First-principles data

rhombohedral lead metastannate (PbSnO3) (space group R-3)
functional: hybrid DFT (HSE06)
remark: doubtful: it relaxed to a cell whose proportions differ from the given one's by over 8%
calculated direct gap Eg,dir: 4.497 eV
expt.: PbSnO3 (Fd-3m): band gap = 2.8 eV (powder, UV-vis diffuse reflectance)